Simulation summary

When CdPbCaO2Cl2 (No. 8) is calculated with r2SCAN, the volume is 21 Å³ per atom.
When W4Cr (I4/m) is calculated with HSE06, the volume is 15 Å³ per atom.
When BeNa2GeSe4 (No. 82) is calculated with PBEsol, the volume is 24 Å³ per atom.
We ran PBEsol on LiBeP (R-3m) and found that its volume is 13 Å³ per atom. As measured, LiBeP (P4/nmm) has a volume of 13.15 Å³/atom (diffraction).
When GaInScN3 (No. 156) (under uniaxial strain of -0.75% in the [0001] direction) is calculated with TM, the volume is 11 Å³ per atom.
We ran r2SCAN on KCaBiI6 (P312) (-0.8% biaxial strain in the (0001) plane) and found that its volume is 47 Å³ per atom.
We ran r2SCAN+D3(BJ) on HgI2 (Cmc21) (at 0.5 GPa) and found that its volume is 38 Å³ per atom. Experimentally, HgI2 (Cmc21) at ambient pressure has a volume of 40.75 Å³/atom (diffraction).
We ran HSE06 on Cu3Rh2IrMg6 (No. 12) (at 3 GPa) and found that its volume is 15 Å³ per atom.
We ran WC on InZnAg2 (No. 160) and found that its volume is 19 Å³ per atom.
When CaMgTl2Cl6 (R-3) is calculated with PBEsol, the volume is 26 Å³ per atom.
When Ga4NPAs2 (No. 115) is calculated with PBEsol, the volume is 19 Å³ per atom.
We ran PBEsol on Li3SeH (Pm-3m) and found that its volume is 12 Å³ per atom.
We ran SevenNet-0 (machine-learned potential) on BiSr2Cl2 (No. 139) and found that its volume is 33 Å³ per atom.
When PdRb2O2 (No. 36) is calculated with r2SCAN0, the volume is 18 Å³ per atom.
We ran r2SCAN+D3(BJ)-ATM on MgScSn2 (P4/mmm) and found that its volume is 22 Å³ per atom.
We ran LDA on Sn2Ge3Se2S3 (Cm) and found that its volume is 22 Å³ per atom.
When YTeBr (Pmmn) (+2% biaxial strain in the (001) plane) is calculated with LDA, the volume is 33 Å³ per atom.
We ran r2SCAN+SOC on SnInAg (No. 107) and found that its volume is 23 Å³ per atom.
We ran r2SCAN on SnAlO3 (No. 162) and found that its volume is 14 Å³ per atom.
When PtV (No. 123) (under uniaxial strain of +2% in the [001] direction) is calculated with r2SCAN-L, the volume is 14 Å³ per atom. When unstrained PtV (P4/mmm) is measured, the volume is 14.08 Å³/atom (diffraction).
When La4S2TeSeH4 (C2/m) (+2.4% biaxial strain in the (001) plane) is calculated with r2SCAN, the volume is 20 Å³ per atom.
When MgSrBaB2S6 (No. 8) is calculated with PET-MAD-S 1.6 (machine-learned potential), the volume is 22 Å³ per atom.
When PtTiTe3S (P3m1) is calculated with HSE06+D3(BJ), the volume is 23 Å³ per atom.
We ran PET-OMat-S (machine-learned potential) on HP3-silicon disulfide and found that its volume is 23 Å³ per atom. Measurements on it find a volume of 21.34 Å³/atom (diffraction).
When In6N5P (No. 157) is calculated with r2SCAN+rVV10, the volume is 17 Å³ per atom.
We ran PET-OMat-S (machine-learned potential) on Cr2In (I4/mmm) and found that its volume is 15 Å³ per atom.
When Sn3Si2 (No. 44) (under uniaxial strain of -0.5% in the [010] direction) is calculated with HSE06, the volume is 28 Å³ per atom.
We ran vdW-DF3-opt2 on AuTa4 (No. 87) and found that its volume is 18 Å³ per atom.
When SnPb2CaTe4 (No. 123) ((001)-plane biaxial strain: +1.2%) is calculated with TPSS, the volume is 35 Å³ per atom.
When Ta3Si (No. 139) is calculated with PBEsol, the volume is 17 Å³ per atom.
When Ba2As (No. 139) ((100)-plane biaxial strain: -1.5%) is calculated with HSE06, the volume is 37 Å³ per atom. When unstrained Ba2As (I4/mmm) is measured, the volume is 38.07 Å³/atom (diffraction).
We ran PET-OMat-S (machine-learned potential) on B3AlN4 (No. 8) and found that its volume is 8 Å³ per atom.